Computed values

DFT-PBEsol predicts that TiS (P-6m2) (remark: doubtful) has a DOS within ~0.2 eV of E_F of 0.189 states/eV per atom.

DFT-PBE gives AlAg (P3m1) (on the lattice of AlCu) a DOS within ~0.2 eV of E_F of 0.245 states/eV per atom.

DFT-PBEsol gives hexagonal TiC2 (No. 191) (fixed TiB2 cell) a mean nearest-neighbor separation of 1.949 Å and an average C-site bond length (3 nearest neighbors) of 1.743 Å.

PET-OMat-S (machine-learned potential) gives cubic WPdSi (No. 216) a lowest Γ-point phonon frequency excluding acoustic modes (imaginary reported as negative) of 159.5 cm^-1.

DFT-PBEsol predicts that ZnTe (F-43m) (at 3 GPa) has a bulk modulus B of 64 GPa. Experimentally, ZnTe (F-43m) at ambient pressure has a bulk modulus of 51 GPa.

DFT-PBEsol predicts that trigonal InGaAlN3 (No. 156) (-2.4% (0001) biaxial strain, out-of-plane dimension fixed) has a calculated E_g (direct) of 0.818 eV.

PET-OMAD-S (machine-learned potential) predicts that trigonal GaBPSb (No. 156) (biaxially strained by +2% in the (0001) plane) has a lattice thermal conductivity (κ_xx + κ_yy + κ_zz)/3 at 300 K of 51.65 W/m-K, a phonon thermal conductivity κ_ph in the plane normal to c at 300 K of 56.98 W/m-K, a κ_L along the c axis at 300 K of 40.99 W/m-K and an isotropic average of the lattice thermal conductivity tensor at 300 K in the absence of isotopic disorder of 54.46 W/m-K.

DFT-PBEsol gives Ag (Fm-3m) (at 15 GPa) a bulk resistivity at room temperature of 1.2 μΩ cm. In the lab, Ag (cubic, Fm-3m) at ambient pressure shows a resistivity of 1.59 μΩ cm (293 K).

hybrid DFT (HSE06) gives rhombohedral CdZnSe2 (No. 160) a calculated E_g (direct) of 1.776 eV. In the lab, CdZnSe2 (alloy, F-43m) shows a band gap of 2.1 eV (experimental value quoted from Adachi's 2009 compilation).

PET-OMAD-S (machine-learned potential) gives fcc Ca (Fm-3m) (at 3 GPa) a cell volume per atom of 35.2 Å3/atom. Experiment gives Ca (Fm-3m) at ambient pressure a volume of 43.63 Å³/atom (299 K, diffraction).

DFT-PBE gives hexagonal WP (No. 194) a DOS within ~0.2 eV of E_F of 0.385 states/eV per atom and an average band velocity magnitude at E_F of 6.835 10⁵ m/s.

DFT-PBEsol gives monoclinic HfO2 (P21/c) a bulk modulus B of 203 GPa. Experimentally, HfO2 (P21/c) has a bulk modulus of 195 GPa (X-ray diffraction under pressure).

DFT-PBEsol gives cubic Li (No. 229) (biaxially strained by -1.5% in the (001) plane) a DOS within ~0.2 eV of E_F of 0.482 states/eV per atom, an average band velocity magnitude at E_F of 8.341 10⁵ m/s, an unscreened plasma energy averaged over polarisation directions of 6.721 eV, a bare in-plane plasma frequency ω_p,ab of 6.735 eV, a bare c-axis plasma frequency ω_p,c of 6.695 eV and a ρ_0λ averaged over transport directions of 9.400 10⁻¹⁶ Ω m². As measured, unstrained Li (Im-3m) has a plasma energy of 6.4 eV (by fitting optical data) and a plasma energy of 6.4 eV (Drude fit to optical data).

DFT (r2SCAN) gives rock-salt LiCl (Fm-3m) (+3.6% biaxial strain in the (001) plane) (remark: doubtful) a hole conductivity effective mass (directional harmonic mean) of 1.154 m_0.

GFN1-xTB (tight binding) gives zinc-blende CuCl a calculated E_g (direct) of 1.755 eV. Experiment gives it a band gap of 3.4 eV.

DFT-PBEsol gives zinc-blende SiGe a calculated E_g (direct) of 1.577 eV.

DFT (r2SCAN) predicts that NbMo2CN2 (P-6m2) has a bulk modulus B of 357 GPa.

DFT-PBE predicts that cubic KNa (No. 221) has a bulk modulus B of 5 GPa.

hybrid DFT (HSE06) predicts that tetragonal B3N2As (No. 119) (-1% [100] uniaxial strain) has a calculated electronic band gap of 1.39 eV.

revPBE gives B2 AuZn (No. 221) a DOS within ~0.2 eV of E_F of 0.244 states/eV per atom and an average band velocity magnitude at E_F of 15.20 10⁵ m/s.

DFT-PBE predicts that TaRhCo2 (P4/mmm) has a cell volume per atom of 13.0 Å3/atom.

PET-OMAD-S (machine-learned potential) gives orthorhombic NbTaMo2 (No. 65) a cell volume per atom of 16.3 Å3/atom.

BLYP predicts that CrB-type NbB (Cmcm) has a DOS within ~0.2 eV of E_F of 0.258 states/eV per atom and an average band velocity magnitude at E_F of 5.492 10⁵ m/s.

DFT (r2SCAN) gives orthorhombic RuW2MoC4 (No. 25) (fixed TaW2MoC4 cell) a calculated electronic band gap of 0.00 eV.